DFT results

## cubic SrZrO3, pressurized to 3 GPa
rigid-ion Morse (force field) results
lowest optical phonon at the zone centre (negative if imaginary): 98.89 cm⁻¹

## ordered Sn0.1Si0.9 in Imm2
DFT (PBEsol) results
density: 2.904 g/cm³
mean distance to the nearest neighbour: 2.370 Å
lattice constant a: 3.913 Å
lattice constant b: 19.59 Å
lattice constant c: 5.542 Å
mean distance from the Sn site to its 4 nearest neighbours: 2.553 Å

## NaMgAs in P4/nmm
PET-MAD-S 1.6 (machine-learned potential) results
elastic constant C44: 17.61 GPa
Poisson's ratio (Hill average): 0.229
longitudinal speed of sound in a polycrystal: 4.845 km/s
transverse speed of sound in a polycrystal: 2.872 km/s
elastic Debye temperature: 334.3 K

## RbAlSiO4 in P6_3, -3% [11-20] uniaxial strain
HSE06@PBE results
calculated smallest direct gap: 6.387 eV

## Hf5CN4 in R-3m
PET-OMAD-S (machine-learned potential) results
volume: 11.5 Å³/atom

## W2PtSe2Te4 in P3m1
DFT (PBE) results
remark: doubtful: it includes the strain energy of another functional's geometry
formation energy: -0.02 eV/atom

## LiNbO3 in C2/m, +1.6% uniaxial strain along [010], other dimensions held
DFT (PBEsol) results
calculated smallest direct gap: 3.698 eV
lab value: unstrained LiNbO3 (R3c): smallest direct gap = 4.12 eV (optical absorption)

## HfTa2C2Si in P-3m1
MACE-MPA-0 (machine-learned potential) results
shear modulus (Hill average): 73.52 GPa
Young's modulus (Hill average): 196.2 GPa
elastic constant C11: 353.9 GPa
elastic constant C12: 138.7 GPa
elastic constant C13: 142.2 GPa
elastic constant C33: 250.9 GPa